niobium iron antimonide half-Heusler by DFT (PBEsol) → a-axis lattice constant 5.888 Å, density 8.804 g/cm3, average nearest-neighbor distance ⟨dNN⟩ 2.549 Å, average distance between Sb and its 4 nearest neighbours 2.549 Å [measured: a = 5.956 Å (300 K, powder XRD)]
AgAl₂Ti (P3m1, #156) by DFT (r2SCAN) → a-axis lattice constant 2.872 Å, lattice constant c 9.196 Å, density 5.299 g/cm3, average nearest-neighbor distance ⟨dNN⟩ 2.797 Å
SSeZn₂ (P3m1, #156), +1.6% equibiaxial strain in (0001) by DFT (PBEsol) → a-axis lattice constant 3.937 Å, lattice constant c 6.308 Å, density 4.742 g/cm3, average nearest-neighbor distance ⟨dNN⟩ 2.362 Å, minimum first-shell coordination distance d_min of Se 2.427 Å, longest Se bond length in the first coordination shell 2.449 Å
bcc molybdenum, under an applied pressure of 2.5 GPa by DFT (PBEsol) → a-axis lattice constant 3.120 Å, density 10.49 g/cm3, average nearest-neighbor distance ⟨dNN⟩ 2.702 Å, minimum first-shell coordination distance d_min of Mo 2.702 Å, longest Mo bond length in the first coordination shell 2.702 Å, volumetric strain -0.868 % [measured: Mo (Im-3m) at ambient pressure: a = 3.146 Å (X-ray powder camera), density 10240 kg/m³]
hcp cadmium (P6₃/mmc, #194), under an applied pressure of 3 GPa by DFT (PBEsol) → a-axis lattice constant 2.973 Å, lattice constant c 5.198 Å, density 9.380 g/cm3, average nearest-neighbor distance ⟨dNN⟩ 2.973 Å, minimum first-shell coordination distance d_min of Cd 2.973 Å, longest Cd bond length in the first coordination shell 3.115 Å [measured: Cd (P63/mmc) at ambient pressure: a = 2.98 Å; Cd (distorted hexagonal, P63/mmc) at ambient pressure: density 8.65 g/cm³]
LiAu3 (Pm-3m) by DFT (PBEsol) → a-axis lattice constant 3.983 Å, density 15.71 g/cm3, average nearest-neighbor distance ⟨dNN⟩ 2.817 Å [measured: a = 3.973 Å (diffraction)]
CdTi (P4/nmm, #129), +1% equibiaxial strain in (001) by DFT (PBEsol) → a-axis lattice constant 2.892 Å, lattice constant c 8.778 Å, density 7.249 g/cm3, average nearest-neighbor distance ⟨dNN⟩ 2.853 Å, minimum first-shell coordination distance d_min of Cd 2.892 Å, longest Cd bond length in the first coordination shell 3.099 Å [measured: unstrained CdTi (P4/nmm): a = 2.904, c = 8.954 Å (X-ray powder photographs)]
zinc-blende ZnS, under an applied pressure of 6 GPa by DFT (PBEsol) → a-axis lattice constant 5.243 Å, density 4.490 g/cm3, average nearest-neighbor distance ⟨dNN⟩ 2.270 Å, minimum first-shell coordination distance d_min of S 2.270 Å, longest S bond length in the first coordination shell 2.270 Å, volumetric strain -6.336 % [measured: ZnS (sphalerite, F-43m) at ambient pressure: a = 5.406 Å (synthetic), density 4.09 g/cm³]
CuAu-ordered AlGaN₂ (P4̄m2, #115), -0.5% equibiaxial strain in (001) by DFT (PBEsol) → a-axis lattice constant 3.127 Å, lattice constant c 4.450 Å, density 4.758 g/cm3, average nearest-neighbor distance ⟨dNN⟩ 1.906 Å, minimum first-shell coordination distance d_min of Ga 1.946 Å, longest Ga bond length in the first coordination shell 1.946 Å
body-centered cubic vanadium, under an applied pressure of 4 GPa by DFT (PBEsol) → a-axis lattice constant 2.940 Å, density 6.658 g/cm3, average nearest-neighbor distance ⟨dNN⟩ 2.546 Å, minimum first-shell coordination distance d_min of V 2.546 Å, longest V bond length in the first coordination shell 2.546 Å, volumetric strain -1.954 % [measured: V (bcc, Im-3m) at ambient pressure: a = 3.03 Å, density 6.02 g/cm³]
AlBNP (P3m1) by DFT (PBEsol) → a-axis lattice constant 3.159 Å, lattice constant c 5.310 Å, density 2.995 g/cm3, average nearest-neighbor distance ⟨dNN⟩ 1.767 Å, minimum first-shell coordination distance d_min of N 1.592 Å, longest N bond length in the first coordination shell 1.592 Å
CrB-type calcium monosilicide (Cmcm, #63), +0.8% equibiaxial strain in (001) by DFT (PBEsol) → a-axis lattice constant 4.510 Å, b 10.74 Å, lattice constant c 3.850 Å, density 2.428 g/cm3, average nearest-neighbor distance ⟨dNN⟩ 2.745 Å, minimum first-shell coordination distance d_min of Ca 3.059 Å [measured: CaSi (Cmcm): a = 4.59, b = 10.795, c = 3.91 Å (diffraction, on the paper's own axes); unstrained CaSi (Cmcm): density 2.39 g/cm³]